Simulation summary

- orthorhombic Tl<sub>5</sub>V<sub>2</sub>Cl<sub>9</sub> in #22: r2SCAN+rVV10 volume 27.1 Å³/atom
- orthorhombic FeSe in #62: r2SCAN+rVV10 volume 16.8 Å³/atom; vs measured: FeSe (P4/nmm): volume 19.66 Å³/atom (295 K, diffraction)
- monoclinic Sr<sub>4</sub>Lu<sub>6</sub>O<sub>13</sub> in #11: r2SCANh volume 14.7 Å³/atom
- monoclinic K<sub>2</sub>Ni<sub>4</sub>GeP<sub>3</sub> in #6: r2SCAN+rVV10 volume 19.1 Å³/atom